How well do first-principles methods describe CeAu2Si2 (I4/mmm)?

Volume. Calculations give 18.42 Å³/atom with DFT (PBEsol), 19.39 Å³/atom with PET-OMat-S (machine-learned potential), 19.12 Å³/atom with DFT (r2SCAN), 18.22 Å³/atom with DFT (LDA), 19.27 Å³/atom with SevenNet-0 (machine-learned potential), 18.71 Å³/atom with OFR2 and 19.26 Å³/atom with DFT (PBE). Measurements give 18.89 Å³/atom (diffraction) and 19.16 Å³/atom (diffraction).

Band gap. Calculations give 0.00 eV with OFR2, 0.00 eV with MS2, 0.00 eV with DFT (r2SCAN), 0.00 eV with DFT (PBE), 0.00 eV with PBEsol+SOC, 0.00 eV with hybrid DFT (HSE06), 0.00 eV with DFT (LDA), 0.00 eV with r2SCAN+SOC, 0.00 eV with DFT (PBEsol) and 0.00 eV with HISS. In the lab it is 0 eV (a metal, no gap).

Lattice constant c. Calculations give 10.14 Å with DFT (PBEsol). Measurements give 10.212 Å (diffraction) and 10.24 Å (diffraction).